DFT results

Crystal & Space group & System & Method & Result & experiment \\
\hline
orthorhombic AgCuWTe$_4$ & I222 & temperature: 300 & Boltzmann equation in r2SCAN+rVV10 & mean lattice thermal conductivity at 300 K by the Boltzmann equation in r2SCAN 2.09 W/(m K); lattice thermal conductivity in its worst direction at 300 K by the Boltzmann equation in r2SCAN 0.86 W/(m K); ratio of the best direction's lattice thermal conductivity to the worst's at 300 K by the Boltzmann equation in r2SCAN 3.42; mean width of the phonons, as a share of their frequency, at 300 K by the Boltzmann equation in r2SCAN 1.56 %; share of the lattice thermal conductivity that is tunnelling between modes at 300 K by the Boltzmann equation in r2SCAN 1.77 % & - \\
L12 Cu$_3$Au & - & - & DFT-r2SCAN & bulk modulus 161 GPa & bulk modulus 152 GPa \\
CsNbO2F2 & Amm2 & - & DFT-r2SCAN & volume 17.3 Å³/atom & - \\
tetragonal Co$_2$Pt$_3$(1 0 5) surface & I4/mmm & - & DFT-r2SCAN & surface energy 1.79 J/m2 & - \\